Calculated properties

At the optPBE-vdW level, rock-salt GaTe (+0.75% (001) biaxial strain) (remark: without LO-TO splitting) shows a top optical phonon of 80 cm⁻¹. When unstrained GaTe (C2/m) is measured, the highest zone-centre phonon is 284 cm⁻¹ (Raman scattering).
At the TASK level, cubic NSc shows a calculated smallest direct gap of 1.766 eV. In experiments on NSc (Fm-3m), the smallest direct gap is 2.1 eV (rock-salt).
According to HSE06 hybrid DFT, Ir5Si (Cmmm) has a lowest optical phonon at the zone centre (negative if imaginary) of 72.53 cm⁻¹.
According to LDA (VWN), Al2IrV (P4/mmm) has a density of states within about 0.2 eV of the Fermi level of 0.796 states/eV per atom and a mean Fermi velocity of 3.492 10⁵ m/s.